First-principles data

Experiment gives undoped SnO2 (P42/mnm) a band gap of 3.6 eV (bulk). Calculations on N replacing O (NO) (site 6 of 8) in tin dioxide (SnO2) (P1) (N doping level: 12.5%) with HSE06@PBE yield a computed largest energy gap near the Fermi level of 2.991 eV, a computed energy gap between occupied and unoccupied states of 2.991 eV and a total spin magnetic moment of the cell of 1 μ_B.

With DFT (r2SCAN), we obtain for Si replacing P (SiP) in Ga6N3P2As (C222) (substitution level 1/4) a computed largest energy gap near the Fermi level of 0.288 eV and a computed energy gap between occupied and unoccupied states of 0.000 eV.

With hybrid DFT (HSE06), we obtain for Ba replacing Ca (BaCa) in calcium dialuminate (CaAl4O7) (C2/c) (substitution level 1/4) a computed largest energy gap near the Fermi level of 5.650 eV and a computed energy gap between occupied and unoccupied states of 5.650 eV.

As measured, undoped Cs2TeBr6 (Fm-3m) has an optical gap of 1.9 eV (powder, absorption edge). With DD-r2SCANH, we obtain for I substituting for Br in vacancy-ordered double perovskite Cs2TeBr6 (Fm-3m) (1 in 24) a computed largest energy gap near the Fermi level of 3.682 eV and a computed energy gap between occupied and unoccupied states of 3.682 eV.

Calculations on neutral Cu in an interstitial position (Cu(i)) in CsAcSSe (R3m) (supercell of 28 atoms) with hybrid DFT (HSE06) (remark: doubtful: the k-mesh, or the interpolation on it, may be too coarse) yield a computed largest energy gap near the Fermi level of 3.029 eV, a total spin magnetic moment of the cell of 1 μ_B and a largest atomic spin magnetic moment of 0.029 μ_B.

Calculations on Cd replacing Al (CdAl) in YAP (yttrium orthoaluminate) (substitution level 1/8) with DFT (r2SCAN) yield a computed largest energy gap near the Fermi level of 5.646 eV and a computed energy gap between occupied and unoccupied states of 0.088 eV.

Calculations on a neutral O monovacancy (VO) (next to 1 Cd, 1 Mg and 2 Sn) in Mg3CdSn2O8 (C2/m) (supercell of 28 atoms) with DFT (LDA) yield a computed largest energy gap near the Fermi level of 0.911 eV and a computed energy gap between occupied and unoccupied states of 0.911 eV.

With HISS, we obtain for Cd substituting for Zn (site 2 of 4) in Zn8S7Se (P-4m2) (12.5% Cd) a computed largest energy gap near the Fermi level of 3.365 eV and a computed energy gap between occupied and unoccupied states of 3.365 eV.

With DFT (LDA), we obtain for Al4C2SSe (I-4) a computed largest energy gap near the Fermi level of 1.439 eV and a computed energy gap between occupied and unoccupied states of 1.439 eV.

In experiments on YNbO4 (C2/c), the band gap is 4.56 eV (monoclinic fergusonite, powder, 300 K, diffuse reflectance). With BLYP, we obtain for fergusonite YNbO4 (C2/c) a computed largest energy gap near the Fermi level of 3.596 eV and a computed energy gap between occupied and unoccupied states of 3.596 eV.

In the lab, ZnSnO3 (R-3) shows a band gap of 3.7 eV (powder, optical absorption). Calculations on ilmenite-type zinc metastannate (R-3) with r2SCANh yield a computed largest energy gap near the Fermi level of 3.211 eV and a computed energy gap between occupied and unoccupied states of 3.211 eV.

With hybrid DFT (HSE06), we obtain for Rb3IrO4 (I4/mmm) a computed largest energy gap near the Fermi level of 1.898 eV, a computed energy gap between occupied and unoccupied states of 1.573 eV and a largest atomic spin magnetic moment of 0.806 μ_B.

With hybrid DFT (HSE06), we obtain for Se replacing O (SeO) (site 3 of 3) in sodium tellurite (Na2TeO3) (P21/c) (substitution level 1/24) a computed largest energy gap near the Fermi level of 4.166 eV and a computed energy gap between occupied and unoccupied states of 4.166 eV.

Calculations on Be2SnGeAs4 (I-4) with HISS yield a computed largest energy gap near the Fermi level of 1.639 eV and a computed energy gap between occupied and unoccupied states of 1.639 eV.

With r2SCAN+rVV10, we obtain for Ag replacing Cu (AgCu) (site 2 of 3) in γ-copper molybdate (P-1) (substitution level 1/6) a computed largest energy gap near the Fermi level of 0.523 eV and a computed energy gap between occupied and unoccupied states of 0.523 eV.

Calculations on Au replacing Hg (AuHg) in Ag2HgSiSe2Te2 (C2) (substitution level 1/4) with DFT (r2SCAN) yield a computed largest energy gap near the Fermi level of 0.391 eV and a computed energy gap between occupied and unoccupied states of 0.000 eV.

With hybrid DFT (HSE06), we obtain for Sn replacing Sb (SnSb) (site 4 of 4) in Ga5Al2Sb7 (I-4m2) (Sn doping level: 14.3%) (remark: doubtful) a computed largest energy gap near the Fermi level of 0.505 eV.

With DFT (PBEsol), we obtain for Ga4Al2P3As3 (Pm) a computed largest energy gap near the Fermi level of 1.172 eV and a computed energy gap between occupied and unoccupied states of 1.172 eV.

Calculations on Ga3AlP4 (I-42m) with hybrid DFT (HSE06) yield a computed largest energy gap near the Fermi level of 2.281 eV and a computed energy gap between occupied and unoccupied states of 2.281 eV.

Calculations on CsCu3O2 (P-3m1) with DFT (r2SCAN) yield a computed largest energy gap near the Fermi level of 1.736 eV and a computed energy gap between occupied and unoccupied states of 1.736 eV.

Calculations on Eu replacing La (EuLa) in delafossite LaCuO2 (Eu doping level: 6.25%) with DFT (r2SCAN) yield a computed largest energy gap near the Fermi level of 2.161 eV and a computed energy gap between occupied and unoccupied states of 0.498 eV.

Calculations on MgZn7O8 (C2/m) with HISS yield a computed largest energy gap near the Fermi level of 4.068 eV and a computed energy gap between occupied and unoccupied states of 4.068 eV.

Calculations on Ga replacing Sn (GaSn) in MgSnP2O8 (C2/m) (substitution level 1/4) with DFT (r2SCAN) yield a computed largest energy gap near the Fermi level of 3.871 eV and a computed energy gap between occupied and unoccupied states of 0.000 eV.

Calculations on WMoSe3Te (Pmm2) with HSE06+D3(BJ) yield a computed largest energy gap near the Fermi level of 1.006 eV and a computed energy gap between occupied and unoccupied states of 1.006 eV.